Simulation summary

compound & symmetry & case & method & remark & result & observed \\
\hline
Kr & Pm$\bar{3}$n, no. 223 & P = 6 GPa & HSE06+D3 & - & theoretical min. direct gap 8.548 eV & Kr (solid, Fm-3m) at ambient pressure: band gap = 11.61 eV \\
Ba$_2$TaVN$_6$ & Amm2, no. 38 & - & LAK & doubtful: it includes the strain energy of another functional's geometry & ΔE$_f$ -0.98 eV/atom & - \\
Ag$_4$CuNCl$_2$ & Immm, no. 71 & - & AM05 & without LO-TO splitting & highest optical phonon frequency at Γ 811 1/cm & - \\
Sr$_2$HgF$_6$ & Immm, no. 71 & - & TASK & doubtful & hole conductivity effective mass (directional harmonic mean) 3.626 m_e & - \\
ordered Zn$_{0.5}$Cd$_{0.5}$S & P4/mmm, no. 123 & - & HSE06 & doubtful: the cell and its end members may not have kept one structure & energy relative to the composition-weighted average of CdS and ZnS in their Fm$\bar{3}$m forms 53.31 meV per atom & - \\
HfNb$_2$V$_3$N$_6$ & P312, no. 149 & - & LDA & - & magnetic moment 0.00 Bohr magnetons per atom & - \\
BeAl$_2$SiN$_4$ & I$\bar{4}$2m, no. 121 & - & PET-OMat-S (machine-learned potential) & - & G$_{VRH}$ 141.4 GPa; aggregate Young's modulus Y (VRH) 344.4 GPa; elastic constant C$_{11}$ 317.1 GPa; elastic constant C$_{12}$ 141.3 GPa; elastic constant C$_{13}$ 144.2 GPa; elastic constant C$_{33}$ 341.1 GPa & - \\
Cd$_3$Ga$_2$ & P$\bar{3}$m1, no. 164 & - & HSE06 & - & ΔE$_f$ 0.12 eV/atom & - \\
rhombohedral graphite (C) & - & P = 4 GPa & GFN1-xTB (tight binding) & - & mean atomic volume 7.7 Å3/atom & C (R-3m) at ambient pressure: volume = 8.74 Å³/atom (diffraction) \\
chalcopyrite CdSnP$_2$ & - & - & LDA & - & ΔE$_f$ -0.09 eV/atom & formation enthalpy = -89.8 kJ/mol \\
Ga$_2$B$_2$AsSb$_3$ & R3m, no. 160 & - & MACE-MPA-0 (machine-learned potential) & - & ΔE$_f$ 0.18 eV/atom & - \\
ZrTi$_2$SSe$_5$ & P3m1, no. 156 & - & HSE06+D3(BJ) & - & bulk elastic modulus 45 GPa & - \\
MnNi$_2$ & C2/m, no. 12 & - & BLYP & not the ground state & magnetic moment 1.49 Bohr magnetons per atom & - \\
TaW$_2$B$_6$ & R$\bar{3}$m, no. 166 & -0.5% strain applied along the [11$\bar{2}$0] axis & PBEsol & - & mean atomic volume 8.8 Å3/atom & - \\
Ti4Co3Cu & Pmmm & - & EAM (force field) & - & bulk elastic modulus 125 GPa & - \\
KCuO & I4/mmm, no. 139 & +1.5% isotropic strain within the (001) plane & vdW-DF-cx & - & theoretical energy gap 1.17 eV & - \\
Al$_5$PAsSb$_3$ & Imm2, no. 44 & P = 1 GPa & r2SCAN & - & mean atomic volume 25.7 Å3/atom & - \\
Sr$_2$AgAs & Fm$\bar{3}$m, no. 225 & - & PBEsol & - & bulk elastic modulus 42 GPa & - \\
Mn$_4$ZnGa$_3$Ge$_4$ & Amm2, no. 38 & - & r2SCAN & - & ρ$_{calc}$ 6.833 g/cm³; avg. NN distance r$_{NN}$ 2.525 angstrom; cell parameter a 5.692 angstrom; b-axis length 5.687 angstrom; lattice parameter c 11.79 angstrom; average nearest-neighbor distance around Ga (CN = 9) 2.721 angstrom & - \\
Rb2MoOBr5 & I4mm & - & r2SCAN & - & theoretical energy gap 1.36 eV & - \\
AuCu2AsTe4 & I-42m & on the lattice of AgCu2AsTe4 & HSE03 & - & theoretical energy gap 0.00 eV & - \\
Ag$_2$GeS$_2$Te & Imm2, no. 44 & in the unit cell of Ag$_2$SnS$_2$Te & HSE06 & - & theoretical energy gap 0.81 eV & - \\
Cd$_2$YAsO$_6$ & R3, no. 146 & - & QSGW & - & theoretical min. direct gap 4.540 eV & - \\
NiAlP & F$\bar{4}$3m, no. 216 & - & LDA & - & electronic DOS in a window of about ±0.2 eV centered on the Fermi energy 0.179 states/eV per atom; ⟨v$_F$⟩ 4.863 10⁵ m/s; G$_{VRH}$ 52.42 GPa; aggregate Young's modulus Y (VRH) 141.7 GPa; elastic constant C$_{11}$ 197.2 GPa; elastic constant C$_{12}$ 140.3 GPa & - \\
LaCuGa & C2/m & - & SevenNet-l3i5 (machine-learned potential) & - & lowest zone-centre optic mode frequency (negative when imaginary) 41.41 1/cm & - \\
ordered Si$_{1.5}$Ge$_{0.5}$C & I$\bar{4}$m2, no. 119 & -1.5% isotropic strain within the (100) plane & r2SCAN & - & lattice parameter c 14.46 angstrom; ρ$_{calc}$ 3.840 g/cm³; avg. NN distance r$_{NN}$ 1.983 angstrom; shortest Ge–X distance (X in the first shell) 2.271 angstrom; longest Ge bond length in the first coordination shell 2.291 angstrom; strain perpendicular to the (100) plane 1.808 % & - \\
InAl$_2$NP$_2$ & Imm2, no. 44 & - & r2SCAN & - & longest In bond length in the first coordination shell 2.533 angstrom & - \\
beta-RuP4 & P-1 & - & PBEsol & - & mean atomic volume 15.3 Å3/atom & volume = 15.44 Å³/atom (diffraction) \\
ScAuO$_2$ & R$\bar{3}$m, no. 166 & +3% isotropic strain within the (0001) plane & r2SCAN & - & mean atomic volume 14.5 Å3/atom & - \\
Pt2CuZn & I4/mmm & - & HSE12s & - & electronic DOS in a window of about ±0.2 eV centered on the Fermi energy 0.243 states/eV per atom; ⟨v$_F$⟩ 11.51 10⁵ m/s & - \\
ScYPt$_2$ & Amm2, no. 38 & - & PBEsol & - & mean atomic volume 19.9 Å3/atom & - \\
CrIrTe & Cmcm, no. 63 & strained +1.2% in shear between [010] and [001] & r²SCAN+rVV10 & - & electronic DOS in a window of about ±0.2 eV centered on the Fermi energy 0.357 states/eV per atom & - \\